DFT results

DFT-PBEsol predicts that Ag2SrO2 in C2/c has a hole mass (harmonic mean over directions) of 0.499 m_e and a highest zone-centre vibration of the computed cell of 541.9 cm⁻¹. PET-OMat-S (machine-learned potential) predicts that Rh3PtGa2 in P-3m1 has a volume of 14.5 Å³ per atom. PET-OMAD-S (machine-learned potential) predicts that In7P6Sb in R3m (remark: without LO-TO splitting) has a highest zone-center phonon of 324 cm⁻¹. DFT (LDA) gives ordered AgGe0.5Sn0.5 in P4/mmm a density of states within about 0.2 eV of the Fermi level of 0.343 states/eV per atom. vdW-DF2 predicts that RuTiAl in I4mm (+6.75% [110]/[001] shear strain) has a magnetic moment of 0.00 μB per atom. DFT-PBEsol gives ZrTaP in P-62m a volume of 16.5 Å³ per atom. DFT-r2SCAN gives Al2BP2As in I-4m2 (uniaxial strain ε = +1% along [100]) a lattice constant c of 16.19 Å, a density of 3.069 g/cm³, a mean distance to the nearest neighbour of 2.239 Å, a shortest distance from P to its first shell of neighbours of 2.119 Å, a longest distance from P to its first shell of neighbours of 2.344 Å and a mean transverse strain of -0.196 %. PBEsol+U+D4 gives CaCu2SiSe4 in I-42m a volume of 22.0 Å³ per atom. DFT-HSE06 predicts that ordered Sn0.75Ge0.25O2 in Pmmm has a theoretical band gap of 2.72 eV. DFT-r2SCAN predicts that HgCdC4N4S4 in I-4 has a static dielectric constant of 6.7. DFT-HSE06 predicts that InAl2P3 in I-4m2 (-1% biaxial strain in the (001) plane) has a theoretical band gap of 2.17 eV. optPBE-vdW predicts that Na2TlPBr6 in R-3 has a formation energy of -1.14 eV per atom. rVV10 predicts that Ga4Ge4Te3S in Pm has a density of 4.893 g/cm³, a mean distance to the nearest neighbour of 2.526 Å, a lattice constant a of 7.049 Å, a lattice constant b of 4.092 Å, a lattice constant c of 11.81 Å and a β of the conventional cell of 101.2 °. optB88-vdW gives Mg6S5 in C2/m (remark: doubtful: it includes the strain energy of another functional's geometry) a formation energy of -1.36 eV per atom. DFT-PBEsol predicts that AgZnIn in F-43m has a lowest optical phonon at the zone centre (negative if imaginary) of 111.2 cm⁻¹, an electron-phonon coupling constant λ of 0.692 and an electrons' mean free path at 300 K of 8.902 nm. HSE06+D3(BJ) predicts that P in R-3m has a theoretical band gap of 2.40 eV. In experiments on P (black phosphorus (orthorhombic), Cmce), the band gap is 0.33 eV (4.4 K, scanning tunneling spectroscopy). DFT-r2SCAN predicts that Ta3Ga2B2 in Immm has a volume of 13.1 Å³ per atom. LAK predicts that RhCu4Al5 in P4/mmm has a volume of 13.4 Å³ per atom. DFT-r2SCAN gives InHCl2 in R-3m a density of 2.383 g/cm³, a mean distance to the nearest neighbour of 1.973 Å, a lattice constant a of 5.010 Å, a lattice constant c of 17.96 Å and a mean distance from the In site to its 6 nearest neighbours of 3.231 Å. DFT-r2SCAN gives TaTiB4 in P6/mmm a phonon-limited resistivity at 300 K of 5.6 μΩ cm. LDA (VWN) gives ErAlO3 in R-3c a largest spin moment on one atom of 2.830 μB. GFN1-xTB (tight binding) gives GeBi4Te7 in P-3m1 (-3% biaxial strain in (0001), no Poisson relaxation) an energy relative to the unstrained cell of 26.33 meV/atom and a mean in-plane stress, positive in tension of -5.341 GPa. DFT-HSE06 gives HfZrRh6 in P4/mmm (on the lattice of HfNbRh6) a theoretical band gap of 0.00 eV. DFT-HSE06 gives Pt4Au in C2/m a lowest optical phonon at the zone centre (negative if imaginary) of 27.13 cm⁻¹.